Computed values

In6Rh2Pt (space group #164), on the lattice of Mg6Rh2Pt
functional: PBEsol
DOS near EF (about ±0.2 eV): 0.381 states/eV per atom

NiTiO3 (space group Pnma)
functional: PBEsol
maximum site-projected spin moment: 1.495 μB
expt.: NiTiO3 (R-3): ordered moment 2.25 μB (for Ni)

Bi3SbSe3 (space group #11)
functional: PBEsol
formation energy per atom: -0.2 eV per atom

In3TiCu2O6 (space group #12)
functional: HSE06
calculated electronic band gap: 0.0 eV